Computed values

DFT-r2SCAN predicts that Ba2Ag4Sn3P (space group P-4m2) has an a-axis length of 4.819 Å, a cell length c of 11.09 Å, a ρ_calc of 7.046 g/cm³, an average nearest-neighbor distance of 2.941 Å, a shortest center-to-vertex distance in the Ag coordination polyhedron of 2.750 Å and a longest Ag bond length in the first coordination shell of 2.803 Å.
DFT-PBE gives Sr2CoGe6 (space group C2/m) an a-axis length of 8.110 Å, a lattice constant b of 8.479 Å, a cell length c of 11.61 Å and a ∠(a, c) of the conventional cell of 100.1 degrees.
DFT-PBEsol predicts that TmCuGe (space group P63mc) (under uniaxial strain of -2.4% in the [11-20] direction) has an a-axis length of 4.170 Å, a cell length c of 7.373 Å, a ρ_calc of 9.255 g/cm³, an average nearest-neighbor distance of 2.576 Å, a shortest center-to-vertex distance in the Cu coordination polyhedron of 2.389 Å and a longest Cu bond length in the first coordination shell of 2.411 Å.
Experiment gives GaTe (GaS type, P63/mmc) at ambient pressure a = 4.06, c = 16.96 Å. Experiment gives GaTe (monoclinic, C2/m) at ambient pressure a density of 5.44 g/cm³. r2SCAN+D3(BJ) predicts that hexagonal gallium telluride (under an applied pressure of 4 GPa) has an a-axis length of 3.963 Å, a cell length c of 16.03 Å, a ρ_calc of 6.013 g/cm³, an average nearest-neighbor distance of 2.498 Å, a shortest center-to-vertex distance in the Te coordination polyhedron of 2.618 Å and a longest Te bond length in the first coordination shell of 2.618 Å.
DFT-r2SCAN gives MnNbO3 (space group R-3c) (NSP calculation) an a-axis length of 4.982 Å, a cell length c of 15.74 Å, a ρ_calc of 5.766 g/cm³ and an average nearest-neighbor distance of 1.870 Å.
r2SCAN+D3(BJ) predicts that C10H10Cl2CdN6O2 (space group P-1) (at 3 GPa) has an a-axis length of 3.551 Å, a lattice constant b of 6.140 Å, a cell length c of 13.99 Å, a ρ_calc of 2.426 g/cm³, an average nearest-neighbor distance of 1.268 Å and a shortest center-to-vertex distance in the Cd coordination polyhedron of 2.369 Å.
When Cu9In4 (P-43m) is measured, a = 9.097 Å (cubic). DFT-PBEsol gives Cu9In4 (space group P-43m) an a-axis length of 9.047 Å, a ρ_calc of 9.251 g/cm³, an average nearest-neighbor distance of 2.548 Å, a shortest center-to-vertex distance in the Cu coordination polyhedron of 2.476 Å and a longest Cu bond length in the first coordination shell of 3.201 Å.
In experiments on CoPS (pyrite-type derivative, tetragonal), the density is 5.08 g/cm³ (298 K, X-ray density). DFT-HSE06 predicts that cobalt phosphosulfide (CoPS) (space group Pca21) has an a-axis length of 5.375 Å, a lattice constant b of 5.397 Å, a cell length c of 5.366 Å, a ρ_calc of 5.206 g/cm³, an average nearest-neighbor distance of 2.163 Å and a shortest Co–X distance (X any atom) of 2.230 Å.
DFT-HSE06 gives ordered Zr0.5Ti1.5Ni2InSb (space group C2) an a-axis length of 8.392 Å, a lattice constant b of 11.89 Å, a cell length c of 5.940 Å, a ρ_calc of 7.469 g/cm³, an average nearest-neighbor distance of 2.546 Å and a ∠(a, c) of the conventional cell of 135.0 degrees.
DFT-HSE06 gives ordered CuIn0.5Ga0.5S2 (space group I-42m) (under an applied pressure of 3 GPa) an a-axis length of 5.381 Å, a cell length c of 10.74 Å, a ρ_calc of 4.699 g/cm³, an average nearest-neighbor distance of 2.303 Å, a shortest center-to-vertex distance in the Cu coordination polyhedron of 2.295 Å and a longest Cu bond length in the first coordination shell of 2.295 Å.
DFT-r2SCAN predicts that AlB6As7 (space group R3) has an a-axis length of 9.199 Å, a cell length c of 8.536 Å, a ρ_calc of 4.908 g/cm³ and an average nearest-neighbor distance of 2.097 Å.
HSE06+D3 predicts that C3Cl3N3 (space group C2/c) (under an applied pressure of 4 GPa) has an a-axis length of 12.43 Å, a lattice constant b of 7.107 Å, a cell length c of 6.861 Å, a ρ_calc of 2.344 g/cm³, an average nearest-neighbor distance of 1.442 Å and a shortest center-to-vertex distance in the N coordination polyhedron of 1.320 Å.
DFT-r2SCAN gives BeAg2GeSe4 (space group C2) an a-axis length of 8.389 Å, a lattice constant b of 10.46 Å, a cell length c of 5.932 Å, a ρ_calc of 5.533 g/cm³ and an average nearest-neighbor distance of 2.362 Å.
DFT-r2SCAN predicts that ordered Hg0.8Zn0.2Se0.2Te0.8 (space group R3m) (under uniaxial strain of -0.5% in the [0001] direction) has an a-axis length of 4.539 Å, a cell length c of 55.28 Å, a ρ_calc of 7.358 g/cm³, an average nearest-neighbor distance of 2.735 Å, a shortest center-to-vertex distance in the Hg coordination polyhedron of 2.668 Å and a longest Hg bond length in the first coordination shell of 2.839 Å.
DFT-r2SCAN predicts that VZnCd2In3 (space group C2/m) has an a-axis length of 10.06 Å, a lattice constant b of 5.947 Å, a cell length c of 5.969 Å, a ρ_calc of 7.734 g/cm³, an average nearest-neighbor distance of 2.922 Å and a ∠(a, c) of the conventional cell of 124.5 degrees.
DFT-r2SCAN gives LaCoH5 (space group Immm) an a-axis length of 3.814 Å, a lattice constant b of 4.813 Å, a cell length c of 6.729 Å, a ρ_calc of 5.455 g/cm³, an average nearest-neighbor distance of 1.717 Å and a shortest center-to-vertex distance in the H coordination polyhedron of 1.542 Å.
DFT-r2SCAN predicts that NbRuIrCu (space group Pmmm) (+1.2% biaxial strain in the (001) plane) has an a-axis length of 3.661 Å, a lattice constant b of 3.969 Å, a cell length c of 3.953 Å, a ρ_calc of 13.00 g/cm³, an average nearest-neighbor distance of 2.694 Å and a shortest center-to-vertex distance in the Nb coordination polyhedron of 2.694 Å.
DFT-r2SCAN predicts that Mn2Co3NiAu2N (space group Fmm2) (biaxially strained by -2.25% in the (001) plane) has an a-axis length of 7.225 Å, a lattice constant b of 7.605 Å, a cell length c of 7.878 Å, a ρ_calc of 11.56 g/cm³, an average nearest-neighbor distance of 2.106 Å and a shortest center-to-vertex distance in the Co coordination polyhedron of 1.942 Å.
DFT-r2SCAN predicts that Co3AgCu2 (space group P3m1) has an a-axis length of 2.577 Å, a cell length c of 12.80 Å, a ρ_calc of 9.288 g/cm³ and an average nearest-neighbor distance of 2.500 Å.
DFT-PBEsol gives NiPdTi2 (space group Pm) an a-axis length of 2.725 Å, a lattice constant b of 4.367 Å, a cell length c of 4.763 Å, a ρ_calc of 7.668 g/cm³, an average nearest-neighbor distance of 2.596 Å and a ∠(a, c) of the conventional cell of 94.58 degrees.
DFT-r2SCAN gives Sc4As2SbSe (space group P2/m) an a-axis length of 6.838 Å, a lattice constant b of 3.937 Å, a cell length c of 6.859 Å, a ρ_calc of 5.052 g/cm³, an average nearest-neighbor distance of 2.754 Å and a ∠(a, c) of the conventional cell of 109.2 degrees.
DFT-PBEsol gives Sc3C2Ge (space group P63/mmc) an a-axis length of 3.255 Å, a cell length c of 19.75 Å, a ρ_calc of 4.243 g/cm³, an average nearest-neighbor distance of 2.370 Å, a shortest center-to-vertex distance in the Ge coordination polyhedron of 3.009 Å and a longest Ge bond length in the first coordination shell of 3.255 Å.
DFT-r2SCAN gives In4GaB2P7 (space group Imm2) (biaxially strained by +1% in the (010) plane) an a-axis length of 3.852 Å, a lattice constant b of 27.11 Å, a cell length c of 5.510 Å, a ρ_calc of 4.429 g/cm³, an average nearest-neighbor distance of 2.267 Å and a shortest center-to-vertex distance in the B coordination polyhedron of 1.977 Å.
In the lab, unstrained Al4SiC4 (hexagonal, P63mc) shows a density of 3.03 g/cm³. In the lab, unstrained Al4SiC4 (8H, P63mc) shows a = 3.277, c = 21.676 Å (X-ray diffraction). DFT-HSE06 predicts that Al4SiC4 (space group P63mc) (+2% uniaxial strain along [0001]) has an a-axis length of 3.262 Å, a cell length c of 22.11 Å, a ρ_calc of 3.000 g/cm³, an average nearest-neighbor distance of 1.950 Å, a shortest center-to-vertex distance in the Al coordination polyhedron of 1.915 Å and a longest Al bond length in the first coordination shell of 2.237 Å.
r2SCAN+rVV10 predicts that HfPt2Se5Te (space group P3m1) (-1.5% biaxial strain in the (0001) plane) has an a-axis length of 3.702 Å, a cell length c of 17.58 Å, a ρ_calc of 8.683 g/cm³, an average nearest-neighbor distance of 2.575 Å, a shortest center-to-vertex distance in the Hf coordination polyhedron of 2.636 Å and a longest Hf bond length in the first coordination shell of 2.858 Å.
DFT-r2SCAN predicts that Ti5In2Sn (space group I4/mmm) has an a-axis length of 4.163 Å, a cell length c of 17.06 Å, a ρ_calc of 6.602 g/cm³ and an average nearest-neighbor distance of 2.934 Å.
DFT-r2SCAN predicts that ordered Y2Hf1.5Zr1.5O9 (space group Cm) (under an applied pressure of 2.5 GPa) has an a-axis length of 16.68 Å, a lattice constant b of 5.819 Å, a cell length c of 9.917 Å, a ρ_calc of 6.215 g/cm³, an average nearest-neighbor distance of 2.081 Å and a shortest center-to-vertex distance in the O coordination polyhedron of 1.988 Å.
Experimentally, unstrained Mg4Ta2O9 (P-3c1) has a = 5.161, c = 14.043 Å. DFT-PBEsol predicts that corundum-type Mg4Ta2O9 (space group P-3c1) (biaxially strained by +3% in the (11-20) plane) has an a-axis length of 5.249 Å, a cell length c of 14.43 Å, a ρ_calc of 5.973 g/cm³, an average nearest-neighbor distance of 1.973 Å, a shortest center-to-vertex distance in the O coordination polyhedron of 1.904 Å and a longest O bond length in the first coordination shell of 2.261 Å.
DFT-PBEsol predicts that NiPt (space group P2/m) has an a-axis length of 6.431 Å, a lattice constant b of 2.675 Å, a cell length c of 8.983 Å, a ρ_calc of 16.37 g/cm³, an average nearest-neighbor distance of 2.550 Å and a ∠(a, c) of the conventional cell of 91.65 degrees.
DFT-r2SCAN gives Ni5Co2Sn (space group I4/mmm) an a-axis length of 3.587 Å, a cell length c of 14.47 Å, a ρ_calc of 9.456 g/cm³ and an average nearest-neighbor distance of 2.468 Å.
Experiment gives unstrained Ag2ZnSiS4 (monoclinic, Pc) a density of 4.366 g/cm³ (calculated from X-ray cell). DFT-HSE06 gives Ag2ZnSiS4 (space group Pc) (+0.5% uniaxial strain along [001]) an a-axis length of 6.443 Å, a lattice constant b of 6.587 Å, a cell length c of 10.25 Å, a ρ_calc of 4.296 g/cm³, an average nearest-neighbor distance of 2.262 Å and a shortest center-to-vertex distance in the Si coordination polyhedron of 2.128 Å.
DFT-r2SCAN gives Yb6O6SeS2 (space group P-31m) an a-axis length of 6.428 Å, a cell length c of 6.541 Å, a ρ_calc of 9.063 g/cm³ and an average nearest-neighbor distance of 2.328 Å.